DFT results

* tetragonal Pt$_{5}$ScSb [P4/mmm, No. 123], +3.6% strain applied along the [100] axis: HISS+SOC average volume per atom 17.2 Å³ per atom
* monoclinic LiH$_{2}$I [P2$_{1}$/m, No. 11], -0.75% (001) biaxial strain: rev-vdW-DF2 average volume per atom 20.1 Å³ per atom
* orthorhombic CrNb$_{3}$MoN$_{5}$ [Imm2, No. 44]: r2SCAN meta-GGA average volume per atom 10.3 Å³ per atom
* Na3TaO4 [I-42m]: HSE06 hybrid DFT average volume per atom 16.1 Å³ per atom
* monoclinic BiZrSr$_{2}$O$_{6}$ [P2$_{1}$/c, No. 14]: r2SCAN meta-GGA average volume per atom 14.8 Å³ per atom
* monoclinic C$_{4}$H$_{9}$NO$_{4}$Se [Pc, No. 7]: r²SCAN+D3(BJ) average volume per atom 9.7 Å³ per atom
* zincblende magnesium sulfide: AFQMC average volume per atom 22.5 Å³ per atom; vs measured: MgS (Fm-3m): volume 17.61 Å³/atom (diffraction)
* orthorhombic AsNS$_{2}$Cl$_{6}$ [Immm, No. 71]: PET-OMAD-S+D3(BJ) (machine-learned potential) average volume per atom 22.1 Å³ per atom
* Y2CBrCl [Cm], R3m order: HSE06+D3 average volume per atom 23.0 Å³ per atom
* tetragonal Ti$_{2}$ZrMoO$_{8}$ [P422, No. 89], P = 1.5 GPa: r2SCAN meta-GGA average volume per atom 10.1 Å³ per atom
* monoclinic Cu$_{11}$Al [C2/m, No. 12]: GGA-PBEsol average volume per atom 11.5 Å³ per atom
* trigonal Pt$_{3}$Hf$_{2}$Si$_{4}$ [P$\bar{3}$m1, No. 164]: PET-OMat-S (machine-learned potential) average volume per atom 18.4 Å³ per atom
* trigonal AlIn$_{2}$PAs$_{2}$ [P3m1, No. 156], P = 6 GPa: SCAN average volume per atom 23.6 Å³ per atom
* trigonal Cu$_{4}$NiIr$_{5}$ [P3m1, No. 156]: HSEsol average volume per atom 12.8 Å³ per atom
* SrNbNO2 [P4/mmm]: MS2 average volume per atom 13.5 Å³ per atom
* OsGaO4 [P21/c]: MACE-MPA-0 (machine-learned potential) average volume per atom 10.8 Å³ per atom
* orthorhombic SnTi$_{3}$, P = 12 GPa: r2SCAN meta-GGA average volume per atom 16.4 Å³ per atom
* cubic Pd$_{3}$V [Pm$\bar{3}$m, No. 221], -1% (001) biaxial strain: r2SCAN meta-GGA average volume per atom 14.5 Å³ per atom; vs measured: unstrained Pd3V (I4/mmm): volume 14.34 Å³/atom (diffraction)
* KGdSeS [P2/m]: r2SCAN meta-GGA average volume per atom 28.2 Å³ per atom
* RhCu2 [Cmcm]: r²SCAN-L average volume per atom 12.7 Å³ per atom
* Cs2TeO2F4 [I4/mmm], at 3 GPa: GGA-PBEsol (remark: doubtful: two programs disagree under PBEsol) average volume per atom 18.4 Å³ per atom
* kesterite-type CZTS, P = 8 GPa: MACE-MPA-0 (machine-learned potential) average volume per atom 18.5 Å³ per atom; vs measured: Cu2ZnSnS4 (I-4) at ambient pressure: volume 20.02 Å³/atom (293 K, diffraction)
* orthorhombic Al$_{2}$Pt$_{2}$CoCrTi$_{2}$ [F222, No. 22]: GGA-PBEsol average volume per atom 13.6 Å³ per atom
* tetragonal Pt$_{4}$TaCa$_{2}$Si$_{3}$ [P$\bar{4}$m2, No. 115]: SevenNet-0 (machine-learned potential) average volume per atom 18.1 Å³ per atom
* triclinic K$_{2}$H$_{4}$CoTe$_{2}$O$_{10}$ [P$\bar{1}$, No. 2]: N12 average volume per atom 13.3 Å³ per atom
* tetragonal Mg$_{2}$SnSr$_{2}$Se$_{5}$ [I4mm, No. 107]: r2SCAN meta-GGA average volume per atom 26.8 Å³ per atom
* orthorhombic Sn$_{2}$HgCdCu$_{4}$Te$_{8}$ [Amm2, No. 38]: SOGGA average volume per atom 29.1 Å³ per atom
* orthorhombic In$_{3}$B$_{2}$SbAs$_{4}$ [Imm2, No. 44], -2.4% strain applied along the [100] axis: GGA-PBEsol average volume per atom 22.4 Å³ per atom
* monoclinic C$_{4}$H$_{6}$ [C2/m, No. 12]: r²SCAN+D3(BJ) (remark: doubtful) average volume per atom 8.7 Å³ per atom
* tetragonal Pd$_{2}$Ir [I4/mmm, No. 139]: PET-OMat-S (machine-learned potential) average volume per atom 15.0 Å³ per atom
* rhombohedral In$_{2}$Ga$_{5}$PBi$_{6}$ [R3m, No. 160]: r2SCAN meta-GGA average volume per atom 32.1 Å³ per atom
* triclinic Rh$_{4}$TiHf$_{3}$Si$_{4}$ [P$\bar{1}$, No. 2]: r2SCAN meta-GGA average volume per atom 15.3 Å³ per atom